Computed values

Fe5 Mn1 (Amm2) | PET-OMat-S (machine-learned potential) (remark: without LO-TO splitting) | top zone-centre optical mode: 291 cm⁻¹
In3 N5 Sc2 (C2/m), [001] axis strained uniaxially by +1% | PBEsol | V/N: 12.1 Å3/atom
Ga1 In1 P2 (P3m1) | GW (G₀W₀@PBE) | theoretical Eg (direct): 1.410 eV; vs lab value: Ga1 In1 P2 (alloy, F-43m): band gap = 1.9 eV (295 K)
Ir1 Mo4 Ni2 Rh1 (P4/mmm) | PET-OMat-S (machine-learned potential) | elastic constant C44: 149.3 GPa | ν (Hill average): 0.316 | longitudinal acoustic velocity (polycrystalline average): 5.794 km/s | transverse sound velocity vt of the polycrystalline aggregate: 3.008 km/s | Debye characteristic temperature from elastic data: 415.7 K
beta-oxygen | r2SCANh | maximum site-projected spin moment: 0.840 μ_B
Be2 Bi1 P3 Si2 (C2) | r2SCAN | me*: 0.24 m₀
Co1 Gd1 Pb5 (P4/mmm), +1% (001) biaxial strain | r2SCAN | electronic DOS in a window of about ±0.2 eV centered on the Fermi energy: 0.507 states/eV per atom | spin polarization P close to the Fermi level: -28.63 % | maximum site-projected spin moment: 7.147 μ_B | E_strain: 0.970 meV/atom | average in-plane stress (tensile positive): 0.591 GPa
Cd1 Cu2 Pt4 Sc8 Zn1 (P2/m) | PBEsol | V/N: 17.6 Å3/atom